crystal, space group, case, functional, remark, result, expt.
SnPt₂Se₆, "P3̄1m, trigonal", "atomically thin sheet, 2 layers", LDA, -, CBM effective mass 0.78 m₀, -
2H-gallium phosphide, -, "substitutional bismuth on the gallium site (BiGa), 12.5% Bi", HSE06, -, computed widest gap in the density of states around EF 0.649 eV; computed energy separation between the highest filled and lowest empty states 0.649 eV, "GaP (P63mc): band gap 2.19 eV (nanostructure, film, 10 K, photoluminescence excitation)"
MgZn2S2Se, Imm2, -, PBEsol, -, lowest Γ-point phonon frequency excluding acoustic modes (imaginary reported as negative) 70.32 1/cm, -
CsNa2CuO2, I4/mmm, "neutral Na vacancy, 30-atom cell", r²SCAN, -, mean outward relaxation of the nearest neighbours around the defect 0.224 Å; largest displacement of a host atom 0.597 Å, -
Sc₃AlO, "Pm3̄m, cubic", "neutral antisite aluminum on the scandium sublattice (AlSc), 40-atom cell, from the pure elements", PET-OMat-S (machine-learned potential), -, E_form 1.7 eV, -
ScNi₂Zn, "P4/mmm, tetragonal", "neutral vacant scandium site (VSc), 32-atom cell", r²SCAN, -, mean outward relaxation of the nearest neighbours around the defect -0.027 Å; largest displacement of a host atom 0.148 Å, -
dinickel germanide, "P6₃/mmc, hexagonal", "substitutional beryllium on the nickel site (BeNi) (14-fold site), 1 in 24", r²SCAN, -, length of lattice vector a 3.982 Å; unit-cell edge length c 5.013 Å; average bond length at the dopant site (14 nearest neighbors) 2.572 Å; volume change per atom -0.295 %, -
Sc₄SiTe₃, "I4/mmm, tetragonal", "(100) slab, 11.4 Å film", GAM, -, vacuum work function 3.5 eV, -
MgIn₂, "P6̄2m, hexagonal", "(101̄0) slab, 19.4 Å film", r²SCAN, -, electronic density of states near the Fermi level (within about 0.2 eV) 0.472 states/eV per atom, -
In₂Ga₃As₂Sb₃, "Imm2, orthorhombic", "(100) slab, 8.6 Å film", HISS, -, computed lowest direct band-gap energy E_dir 1.183 eV, -
Cd₃ZnSe₃Te, "Pm, monoclinic", "neutral vacant selenium site (VSe) (site 1 of 3), 32-atom cell, from the pure elements", HSE06, -, E_form 3.2 eV, -
Ba₂Ag, "I4/mmm, tetragonal", "(110) slab, 11.5 Å film", PBEsol, -, electronic density of states near the Fermi level (within about 0.2 eV) 1.094 states/eV per atom, -
ZrTaC₂, "R3̄m, rhombohedral", "substitutional hafnium on the zirconium site (HfZr), 1 in 8", r²SCAN, -, substitutional energy -0.2 eV, -
Ta₄V₃C₇, "R3̄m, rhombohedral", "substitutional phosphorus on the carbon site (P_C) (site 4 of 4), 4.76% P", r2SCAN+SOC, -, electronic density of states near the Fermi level (within about 0.4 eV) 0.451 states/eV per atom, -
BaNiGe₂, "R3̄m, rhombohedral", "(112̄0) slab, 8.1 Å film", r²SCAN, -, mean distance to the closest neighbouring atom 2.640 Å; geometric slab thickness excluding atomic radii 6.749 Å; shortest interatomic distance d_min 2.379 Å, -
NbMoN, "P3m1, trigonal", "(112̄0) slab, 4.6 Å film", WC, -, electronic density of states near the Fermi level (within about 0.2 eV) 1.095 states/eV per atom, -
NiVO4, C2/c, "(110) surface, 9.0 Å film", BLYP, doubtful: it includes the strain energy of another functional's geometry, E_surf 0.7 J/m2, -
GdFe₂B₂, "I4/mmm, tetragonal", "(101) slab, 13.4 Å film", HSEsol, -, vacuum work function 4.7 eV, -
Sr₃MgC₈, "Cm, monoclinic", -, PBEsol, doubtful: the cell and its end members may not have kept one structure, formation energy referenced to the C2/m phases of MgC₂ and SrC₂ 40.28 meV per atom, -
α-chromium, -, "substitutional vanadium, 1 in 32", r2SCAN+rVV10, -, electronic density of states near the Fermi level (within about 0.4 eV) 0.637 states/eV per atom, -
Rb₂RuCl₄Br₂, "I4/mmm, tetragonal", "(100) slab, 7.1 Å film", HSE06, -, computed bandgap energy 1.7 eV, -
TiVPt₃Si₅, "P3m1, trigonal", "substitutional silver on the platinum site (Ag_Pt) (site 3 of 3), 1 in 9", r2SCAN+rVV10, doubtful: it includes the strain energy of another functional's geometry, substitutional energy 2.7 eV, -
BaScIrO₆, "P312, trigonal", "neutral vacant oxygen site (VO), 27-atom cell, from the pure elements", MACE-MPA-0 (machine-learned potential), -, E_form 1.3 eV, -
MgLaSc₂Pd₄, "R3̄m, rhombohedral", "(112̄0) slab, 9.1 Å film", HSE06, -, computed bandgap energy 0.0 eV, -
In₃Al₂P₅, "Cm, monoclinic", "neutral vacant indium site (VIn) (site 2 of 3), 30-atom cell, from the pure elements", r²SCAN, -, E_form 4.7 eV, -
delta′-niobium nitride, "P6₃/mmc, hexagonal", -, r²SCAN, -, length of lattice vector a 2.926 Å; unit-cell edge length c 5.846 Å; density ρ 8.190 g/cm³; mean distance to the closest neighbouring atom 2.234 Å; mean bond length at the Nb site for 6-fold coordination 2.234 Å, "a = 2.968, c = 5.535 Å (δ (NbN II), hexagonal, X-ray powder diffraction); NbN (cubic, Fm-3m): density 8.36 g/cm³ (theoretical (X-ray) density)"
Y6AsSe5, C2/m, "Cl substituting for Se (site 2 of 3), 1 in 15", BEEF-vdW, -, electronic density of states near the Fermi level (within about 0.4 eV) 0.486 states/eV per atom, -
SrAu₃, "R3̄m, rhombohedral", "(112̄0) slab, 7.0 Å film", r²SCAN, -, mean distance to the closest neighbouring atom 2.850 Å; geometric slab thickness excluding atomic radii 4.729 Å; shortest interatomic distance d_min 2.734 Å, -
orthorhombic tin monosulfide, "Pnma, orthorhombic", "substitutional cobalt on the tin site (CoSn), 1 in 16", HSEsol, -, computed widest gap in the density of states around EF 1.286 eV; computed energy separation between the highest filled and lowest empty states 1.286 eV; total magnetic moment per cell 3 μB; max. atomic spin moment ms 2.545 μB, "undoped SnS (Pnma): band gap 1.06 eV (single crystal, 300 K, indirect, XPS and IPES)"
niobium disulfide, "P6̄m2, hexagonal", "substitutional arsenic on the sulfur site (AsS) (site 3 of 4), 1 in 24", optB88-vdW, doubtful: it includes the strain energy of another functional's geometry, substitutional energy 2.2 eV, -
BaZn₆Si₂, "P4/mmm, tetragonal", "substitutional mercury on the zinc site (HgZn) (12-fold site), 1 in 24", PBEsol, doubtful, electronic density of states near the Fermi level (within about 0.4 eV) 0.270 states/eV per atom, -
Ru₅CoAl₆, "Cmmm, orthorhombic", -, HSE06, -, electronic density of states near the Fermi level (within about 0.4 eV) 0.514 states/eV per atom, -